At the DFT-LDA level, a (010)-oriented GeSc₂SeTe₃ surface [Imm2, no. 44] (8.6-Å-thick slab) shows an electron affinity of 4.42 eV.
According to DFT (PBE), a (010)-oriented MgZn₂SeTe₂ surface [Imm2, no. 44] (4.3-Å-thick slab) has an electron affinity of 3.59 eV.
At the r2SCAN meta-GGA level, a (101̄0) slab of HfN (hafnium nitride) [P6₃/mmc, no. 194] (8.2-Å-thick slab) (remark: doubtful: it includes the strain energy of another functional's geometry) shows a surface energy of 2.25 J/m².
According to revPBE, In substituting for Li (next to 4 Bi and 4 Li) in cubic Li3Bi [Fm-3m] (4.17% In) has a calculated energy of the lowest unoccupied state relative to the highest occupied state of 0.000 eV.
According to PET-OMat-S (machine-learned potential), InGaAlAs3 [P3m1] (remark: without LO-TO splitting) has a highest phonon wavenumber at q = 0 (without LO–TO splitting) of 345 cm⁻¹.
Experiment gives Cu3AsS4 (Pmn21) a = 7.413, b = 6.44, c = 6.158 Å (diffraction, on the paper's own axes). At the DFT (PBE) level, Cu3AsS4 [Pmn21] shows an a of 7.485 Å, a lattice constant b of 6.496 Å and a c of 6.202 Å.
According to DFT (PBE), Sc₂AlN₃ (scandium aluminum nitride) [C2/m, no. 12] has a directionally averaged hole effective mass (harmonic mean) of 0.400 m_0.
At the DFT (PBE) level, a neutral Sc vacancy in rock-salt ScAs [Fm-3m] (32-atom cell, Sc-rich) shows a defect formation enthalpy ΔHf of 5.06 eV.
At the DFT (PBEsol) level, neutral Liᵢ in ordered Si₀.₅Ge₀.₅ [P1, no. 1] (supercell of 32 atoms, under germanium-rich conditions) shows a defect formation enthalpy ΔHf of 0.18 eV.
At the DFT (PBE) level, Cs₃BiSbBr₉ [P3m1, no. 156] shows a formation enthalpy of -1.34 eV atom⁻¹.
According to DFT (PBE), ordered Sc₀.₅Al₀.₅N [P3m1, no. 156] has a volume of 12.6 Å³/atom.
According to PBE+D3(BJ), Bi substituting for Se in 2H-WSe2 [P63/mmc] (1 in 16) (remark: doubtful: the moment doesn't fit the electron count, so bands are partly filled on this k-mesh) has a net spin magnetic moment per cell of 0.727 μ_B and a largest on-site spin moment of 0.091 μ_B.
At the PET-OMat-S+D3(BJ) (machine-learned potential) level, a two-dimensional structure of ordered W₀.₅Mo₀.₅Se₂ [C2/m, no. 12] (1L) shows a formation enthalpy of -0.51 eV atom⁻¹.
According to DFT (PBEsol), HfTiWVO₈ [Pm, no. 6] has a volume of 17.9 Å³/atom.
At the DFT (PBE) level, the (010) surface of GeSiO4 [P21/c] (6.6 Å film) shows an electron affinity of 5.57 eV.
According to r2SCAN+D4, a two-dimensional structure of Bi₄Sb₂Te₉ [Cm, no. 8] (1L) (remark: doubtful: it includes the strain energy of another functional's geometry) has a formation enthalpy of -0.17 eV atom⁻¹.